Computed values

formula; space group; case; measured; functional; remark; result
PtCo₃Al₄; P4/mmm, #123; +1.5% uniaxial strain parallel to [110]; -; PET-MAD-S 1.6 (machine-learned potential); -; volume 12.1 Å³ per atom
NbCu3; Fm-3m; -; -; GGA-PBEsol; -; volume 13.0 Å³ per atom
CS2; P42/mnm; at 0.5 GPa; -; HSE06; doubtful; hole mass (harmonic mean over directions) 0.935 m_e
VFeCoNi; Pmmm, #47; at the lattice parameters of VRuCoNi; -; GGA-PBEsol; doubtful; "density of states within about 0.2 eV of the Fermi level 0.566 states/eV per atom; mean Fermi velocity 2.924 10⁵ m/s; spin polarisation near the Fermi level -72.46 %; largest spin moment on one atom 1.920 μB; magnetocrystalline anisotropy (positive for an easy axis) -0.012 meV/atom; magnetocrystalline anisotropy per volume (positive for an easy axis) -0.166 MJ/m³"
Ba₂SbBr; R-3m, #166; -; -; SevenNet-l3i5 (machine-learned potential); -; volume 41.3 Å³ per atom
GdCuSi; P63/mmc; -; -; GGA-PBEsol; -; "lattice constant a 4.114 Å; lattice constant c 7.543 Å; density 7.475 g/cm³; mean distance to the nearest neighbour 2.595 Å; shortest distance from Cu to its first shell of neighbours 2.375 Å; longest distance from Cu to its first shell of neighbours 2.375 Å"
Be₂Sn₂P₃As; C2, #5; -; -; GW (G0W0@HSE06); -; theoretical smallest direct gap 1.764 eV
Ge2Bi2Te5; Cm; -; Ge2Bi2Te5 (trigonal, P-3m1): density 7.28 g/cm³ (87 K, calculated from lattice parameters); HSE06; -; "lattice constant a 13.72 Å; lattice constant b 6.133 Å; lattice constant c 9.693 Å; density 6.718 g/cm³; mean distance to the nearest neighbour 2.839 Å; β of the conventional cell 133.3 °"
RuCoNi2Si8; R-3m; at 12 GPa; -; r2SCAN+rVV10+SOC; -; density of states within about 0.4 eV of the Fermi level 0.224 states/eV per atom
SrCaO₂; R-3m, #166; +1% equibiaxial strain in (0001); -; GGA-PBEsol; -; theoretical band gap 3.23 eV
LaCrC₂; Amm2, #38; spiral order, spins rotating in 120° steps; -; GGA-PBEsol; -; "lattice constant a 4.088 Å; lattice constant b 4.628 Å; lattice constant c 5.934 Å; density 6.359 g/cm³; mean distance to the nearest neighbour 1.878 Å"
C₆H₁₃ClN₂; Cmc2₁, #36; at 3 GPa; -; TASK; doubtful; hole mass (harmonic mean over directions) 5.827 m_e
Co₂Ni₃Pt₃Al₄; Pm, #6; -; -; r²SCAN; -; theoretical band gap 0.00 eV
CsK₅P₂; P3m1, #156; -; -; PBEsol+D3(BJ); doubtful: the gap is so narrow that the bands may be inverted; electron effective mass 0.17 electron masses
Ba₄AgAuO₆; Cmcm, #63; at 5 GPa; Ba4AgAuO6 (Cmcm) at ambient pressure: volume 18.22 Å³/atom (diffraction); GGA-PBEsol; -; volume 16.8 Å³ per atom
B₆N₅Sb; Cm, #8; -; -; GFN1-xTB (tight binding); -; density of states within about 0.4 eV of the Fermi level 0.167 states/eV per atom